DFT results

At the r²SCAN level, Y3In3ZrTe8 [R-3m] shows a length of lattice vector a of 8.665 Å, a cell length c of 24.18 Å, a crystallographic density Dx of 5.461 g/cm3 and a mean nearest-neighbour distance of 3.078 Å.
At the r²SCAN level, rhombohedral NaUO4 [No. 166] (+1.2% (0001) biaxial strain) shows a length of lattice vector a of 4.026 Å, a cell length c of 17.29 Å, a crystallographic density Dx of 6.670 g/cm3, a mean nearest-neighbour distance of 2.123 Å, a shortest center-to-vertex distance in the O coordination polyhedron of 1.847 Å and a longest O bond length in the first coordination shell of 2.330 Å. As measured, unstrained NaUO4 (R-3m) has a = 3.954, c = 17.66 Å (diffraction).
According to PBEsol+DMFT, trigonal CoNi3Mn2 [No. 156] has a maximum long-time d-shell magnetic moment in the paramagnetic phase of 0.891 μ_B, a largest instantaneous d-shell moment m_inst of 2.141 μ_B and a QP mass enhancement of 2.016.
According to B3LYP, Cd2Mg6S5Te3 [P3m1] (+1% biaxial strain in the (0001) plane) has a computed band-gap energy of 1.80 eV.
According to rev-vdW-DF2, hexagonal TaW3S2Se6 [No. 187] has a length of lattice vector a of 3.304 Å, a cell length c of 25.77 Å, a crystallographic density Dx of 8.660 g/cm3 and a mean nearest-neighbour distance of 2.519 Å.
According to DD-r2SCANH, orthorhombic CaS2 [No. 33] has a computed Eg (direct) of 3.628 eV.
According to HSE06, tetragonal Zr3B2 [No. 127] has a K0 of 154 GPa.
According to PBEsol, Ga4AlB3N8 [Pmm2] has an average volume per atom of 9.0 A^3/atom.
According to RS-DDH+SOC, tetragonal K3Na2AuO2Te [No. 115] (+1% (001) biaxial strain) has a computed band-gap energy of 3.47 eV.
According to SCAN+rVV10, orthorhombic Sc2Se2Te [No. 71] (+1% (001) biaxial strain) has an average volume per atom of 27.1 A^3/atom.
At the PBEsol level, trigonal Mo3CrAl2C2 [No. 156] shows a N(E) within ~0.2 eV of EF of 0.647 states/eV per atom.
At the PBEsol+DMFT level, monoclinic MnFe2PtNi2 [No. 12] shows a computed band-gap energy of 0.00 eV.
According to MACE-MPA-0 (machine-learned potential), SrCaS4 [C2/m] has an arithmetic mean of the Voigt and Reuss shear moduli of 14.09 GPa, a Hill-averaged Young's modulus of 37.82 GPa, a Poisson's ratio (Voigt–Reuss–Hill average) of 0.343, a speed of sound (longitudinal, polycrystalline) of 4.603 km/s, a speed of sound (shear waves, polycrystal) of 2.252 km/s and a ΘD (elastic) of 255.8 K.
According to PBE0-1/3, orthorhombic Sb2Se3 [Pnma] has an onset energy of strong light absorption (abs. coeff. 10/μm) of 2.718 eV, a reflectance (589 nm) of 35.79 %, a real refractive index (589 nm) of 3.978, an extinction coefficient at 589 nm of 0.000, a real refractive index (193 nm) of 1.360 and an extinction coefficient at 193 nm of 2.651. In the lab, it shows a refractive index of 4.939 (at 800 nm, crystalline state, ellipsometry).
At the r²SCAN level, SmIr3B [Pm-3m] shows a magnetization M of 0.99 Bohr magnetons per atom.
According to r²SCAN, rhombohedral InCuS [No. 166] has an average volume per atom of 22.4 A^3/atom.
At the PBEsol level, orthorhombic UCdO4 [No. 65] (ε_[001] = +1.6%, uniaxial) (remark: without LO-TO splitting) shows a highest-frequency Γ mode without LO–TO splitting of 707 cm^-1.
According to MACE-MPA-0+D3(BJ) (machine-learned potential), triclinic KSeO4 [No. 2] has a lowest zone-center optical phonon frequency (negative if imaginary) of 51.37 cm^-1.
At the MS2 level, rhombohedral In6BAs7 [No. 160] shows a computed band-gap energy of 0.00 eV.
At the SevenNet-0 (machine-learned potential) level, rhombohedral CuIn2Bi [No. 160] (+2.4% (0001) biaxial strain, out-of-plane dimension fixed) shows an E_strain of 8.252 meV atom⁻¹ and a half-trace of the in-plane stress tensor (compression negative) of 2.048 GPa.
At the MACE-MPA-0 (machine-learned potential) level, LiNbRhAl [F-43m] (remark: without LO-TO splitting) shows a highest-frequency Γ mode without LO–TO splitting of 447 cm^-1.
According to LDA (VWN), tetragonal Fe4Pd3Ni [No. 139] has a magnetization M of 1.60 Bohr magnetons per atom.
At the PBEsol level, monoclinic LuAu3As2 [No. 12] (under an applied pressure of 5 GPa) shows an average volume per atom of 18.6 A^3/atom.
According to r²SCAN, monoclinic Hf2Ta3Bi4 [No. 8] (using the Hf2Ta3Sb4 cell parameters) has a N(E) within ~0.2 eV of EF of 0.542 states/eV per atom.